When Fr2PdSb (space group Amm2) is calculated with PBEsol, the computed band gap is 0.00 eV.

We ran r2SCAN+D4 on orthorhombic AgAlS₂(010) surface (space group Pna2₁) (d_slab = 15.7 Å) and found that its computed band gap is 2.57 eV. Measurements on bulk AgAlS2 (I-42d) find a band gap of 3.13 eV (single crystal, room-temperature gap).